Simulation summary

| Formula | Symmetry | Functional | Atomic volume [Å3/atom] | expt. |
|---|---|---|---|---|
| CClN | I4mm | DFT (LDA) | 20.4 | CClN (Pmmn): volume 21.63 Å³/atom (diffraction) |